HISS run on hexagonal Zr5Sn3N in P6_3/mcm, no. 193, neutral interstitial Zr (Zr(i)), 36-atom cell finished: density of electronic states g(E) within roughly 0.4 eV on either side of the Fermi level = 0.382 states/eV per atom
PBEsol run on Zr4GaN2S in P-6m2 finished: density of electronic states g(E) within roughly 0.4 eV on either side of the Fermi level = 0.395 states/eV per atom
HSE06 run on Sr4Sn2SbP3 in Cm finished: formation energy from the elements = -0.85 eV/atom
r2SCAN run on tetragonal La2MnAuN in P4/mmm, no. 123, Co substitutional on Mn (Co(Mn)), 25% Co (remark: doubtful) finished: density of electronic states g(E) within roughly 0.4 eV on either side of the Fermi level = 0.666 states/eV per atom, spin polarisation near the Fermi level = -1.94 %, total spin magnetic moment of the cell = 8.055 μ_B, largest single-site spin moment (m_max) = 3.321 μ_B
r2SCAN run on Ti2IrO5 in C2/m, (100) surface, 9.6 Å film finished: E_surf = 0.63 J/m^2
PBEsol run on HfTiMnRh, (110) film, about 9 Å thick, with Cu for the outermost Mn finished: calculated band-gap energy = 0.00 eV
HSE12s run on hexagonal PdNi5 (10-10) in P-62m, no. 189, 7.5 Å film finished: calculated band-gap energy = 0.00 eV
mBEEF run on tetragonal Ti4RhPd in P4/mmm, no. 123, neutral vacant Rh site (Va(Rh)), 54-atom cell, from the pure elements (remark: doubtful: it includes the strain energy of another functional's geometry) finished: E_f = 2.83 eV
r2SCAN run on triclinic Cd4At7Cl in P1, no. 1 finished: polycrystalline P-wave velocity = 1.446 km/s, transverse elastic wave velocity in the polycrystal = 0.810 km/s, Debye temperature from elastic constants = 75.26 K
r2SCAN+SOC run on monoclinic Ba5Mg4In4 in C2/m, no. 12 finished: density of electronic states g(E) within roughly 0.4 eV on either side of the Fermi level = 0.769 states/eV per atom
HSE06 run on RbScCr2O8 in C2/m finished: calculated maximum gap around the Fermi energy = 3.860 eV, calculated highest occupied to lowest unoccupied eigenvalue gap = 3.860 eV
HSE06 run on La2AgAl7 in P4mm finished: density of electronic states g(E) within roughly 0.4 eV on either side of the Fermi level = 0.294 states/eV per atom
PET-OMat-S (machine-learned potential) run on tetragonal Ba2IrGaN in P4/mmm, no. 123 finished: G_VRH = 22.77 GPa, VRH-averaged elastic modulus E = 60.38 GPa, stiffness matrix element C11 = 84.81 GPa, stiffness matrix element C12 = 18.39 GPa, stiffness matrix element C13 = 25.36 GPa, stiffness matrix element C33 = 289.2 GPa
HISS run on orthorhombic Ba2Bi2O7 in Imma, no. 74 finished: calculated maximum gap around the Fermi energy = 2.353 eV, calculated highest occupied to lowest unoccupied eigenvalue gap = 2.353 eV
vdW-DF-cx run on tetragonal NaAg4Cl5 (100) in I4/mmm, no. 139, 3.9 Å film finished: calculated direct gap Eg,dir = 2.181 eV
PBEsol run on tetragonal ordered Mg0.8Zn0.2Se (100) in I-4m2, no. 119, 6.2 Å film finished: calculated band-gap energy = 2.27 eV
PET-OMat-S (machine-learned potential) run on tetragonal In5NAs4 in I-4, no. 82, neutral interstitial H atom (H(i)), 30-atom cell, from the pure elements finished: E_f = -0.05 eV
PET-OMat-S (machine-learned potential) run on Ca2Cu8Sb3As in Amm2 finished: formation energy from the elements = -0.25 eV/atom
PBEsol run on Co3CuAu5In6 in Cm, far pair finished: density of electronic states g(E) within roughly 0.4 eV on either side of the Fermi level = 0.777 states/eV per atom, spin polarisation near the Fermi level = -39.87 %, largest single-site spin moment (m_max) = 0.899 μ_B, pair binding energy (negative = bound) = 0.037 eV
HSE06 run on rhombohedral ordered PbSe0.5Te0.5 (11-20) in R3m, no. 160, 6.5 Å film finished: calculated band-gap energy = 1.51 eV; vs experiment: bulk PbSe0.5Te0.5 (alloy, Fm-3m): band gap 0.3 eV (300 K, optical gap)
PBEsol+DMFT run on tetragonal Pd2MnTe4 in I4_1/amd, no. 141 finished: largest paramagnetic-state d-shell local moment at long times = 3.265 μ_B, highest instantaneous on-site magnetic moment of the d electrons = 3.497 μ_B
MS-PBEl run on B20 cobalt monosilicide, Nb substitutional on Co (Nb(Co)), 1 in 16 finished: calculated highest occupied to lowest unoccupied eigenvalue gap = 0.000 eV
r2SCAN+rVV10 run on MoV3Se8 in Pm, neutral B interstitial, 24-atom cell (remark: doubtful) finished: density of electronic states g(E) within roughly 0.4 eV on either side of the Fermi level = 0.346 states/eV per atom, spin polarisation near the Fermi level = -12.35 %, total spin magnetic moment of the cell = 2.497 μ_B, largest single-site spin moment (m_max) = 1.276 μ_B
PBEsol run on orthorhombic rubidium tin trichloride (010) in Amm2, no. 38, 15.2 Å film finished: mean nearest-neighbour distance = 2.754 Å, geometric slab thickness excluding atomic radii = 13.64 Å, shortest interatomic distance d_min = 2.521 Å